Computed values

| Compound | Space group | Case | Functional | Remark | Result | expt. |
|---|---|---|---|---|---|---|
| KHBr2 | P63/mmc | - | r²SCAN | - | one-third of the trace of the high-frequency dielectric tensor 2.288; n_avg (long-wavelength limit, mean over directions) 1.512; birefringence Δn (ne − no) 0.251 | - |
| BaLiSF | P4/nmm | - | PET-MAD-S 1.6 (machine-learned potential) | - | C44 33.18 GPa; νH 0.249; polycrystalline P-wave velocity 4.581 km/s; polycrystalline transverse sound velocity 2.650 km/s; elastic-constant Debye temperature TD 323.3 K | - |
| GaBAl4N6 | Cm | - | r2SCAN+D3(BJ)-ATM | - | static k value 8.9 | - |
| Ti | Fddd | - | rev-vdW-DF2 | - | electronic density of states near the Fermi level (within about 0.2 eV) 2.106 states/eV per atom; average Fermi velocity 2.321 10⁵ m/s | - |
| Sb4BNAs4 | I-4 | - | PBEsol | - | ΔHf 0.26 eV atom⁻¹ | - |
| MoGe | P213 | - | r²SCAN | - | electronic density of states near the Fermi level (within about 0.2 eV) 0.693 states/eV per atom | - |
| HfY3O | Pm-3m | - | PBEsol | - | electronic density of states near the Fermi level (within about 0.2 eV) 1.144 states/eV per atom; VRH shear modulus G 41.20 GPa; Hill Young's modulus EH 106.1 GPa; C11 114.5 GPa; C12 67.35 GPa; C44 59.90 GPa | - |
| ordered InP0.5Sb0.5 | R3m | - | PBEsol | - | electronic density of states near the Fermi level (within about 0.2 eV) 0.053 states/eV per atom; VRH shear modulus G 23.73 GPa; Hill Young's modulus EH 61.72 GPa; C11 86.19 GPa; C12 35.52 GPa; C13 30.42 GPa | - |
| Ti2PdIn | P4/mmm | - | PBEsol | - | incompressibility 138 GPa | - |
| PtRaBr6 | R-3m | - | SCAN | doubtful: it includes the strain energy of another functional's geometry | ΔHf -1.30 eV atom⁻¹ | - |
| ZrTl2Br6 | R-3 | - | r2SCAN+rVV10 | - | ΔHf -1.57 eV atom⁻¹ | - |
| Ba2Cs2AsSb | P4mm | - | r²SCAN | - | length of lattice vector a 5.852 angstrom; lattice constant c 8.677 angstrom; D_calc 4.120 g/cm3; mean nearest-neighbour (NN) spacing 3.462 angstrom; min. Cs–1NN distance 3.686 angstrom; maximum first-shell Cs–neighbour separation r_max 3.694 angstrom | - |
| Mo3Ta2C2N3 | P-6m2 | - | PBEsol | - | intrinsic resistivity at 300 K 30.2 μΩ cm | - |
| LaY2HfO | P4/mmm | - | HSE06 | doubtful: it includes the strain energy of another functional's geometry | ΔHf -1.04 eV atom⁻¹ | - |
| Nb3TaCN3 | P4mm | - | r²SCAN | - | cell volume per atom 10.9 Å³ per atom | - |
| A15 AuV3 | - | - | HSE06 | - | cell volume per atom 14.0 Å³ per atom | AuV3 (Pm-3m): volume 15.57 Å³/atom (diffraction) |
| AgPd2S3 | P-3m1 | - | MACE-MPA-0 (machine-learned potential) | - | ΔHf -0.23 eV atom⁻¹ | - |
| InTa7 | Fm-3m | at the lattice parameters of Zr7In | PBEsol | doubtful: the average over energy may be far from the value at the Fermi level itself, and can even change the other way | electronic density of states near the Fermi level (within about 0.2 eV) 1.362 states/eV per atom | - |
| Cu2Si2S3O3 | Pmm2 | - | PBEsol+DMFT | - | highest long-lived on-site d-electron moment in the paramagnetic (PM) phase 0.025 Bohr magnetons; largest instantaneous d-shell magnetic moment 0.418 Bohr magnetons; m*/m_band 1.013 | - |
| Pd2Ti | I4/mmm | - | LAK | - | computed band gap Eg 0.00 eV | - |
| ordered Ge0.5Si2.5C | Pmm2 | - | PBEsol | without LO-TO splitting | highest optical phonon frequency at Γ 647 cm-1 | - |
| Nb2V | I4/mmm | - | HSE06 | without LO-TO splitting | highest optical phonon frequency at Γ 204 cm-1 | - |
| Ir2Mn | Cmmm | +3.6% uniaxial deformation along [010] | LDA (VWN) | - | electronic density of states near the Fermi level (within about 0.2 eV) 1.018 states/eV per atom; spin polarization near the Fermi level 42.74 %; maximum site-projected spin moment 2.634 Bohr magnetons | - |
| AlHg2CuS4 | I-42m | - | PBEsol | - | VRH shear modulus G 22.51 GPa; Hill Young's modulus EH 61.22 GPa; C11 90.15 GPa; C12 61.40 GPa; C13 64.82 GPa | - |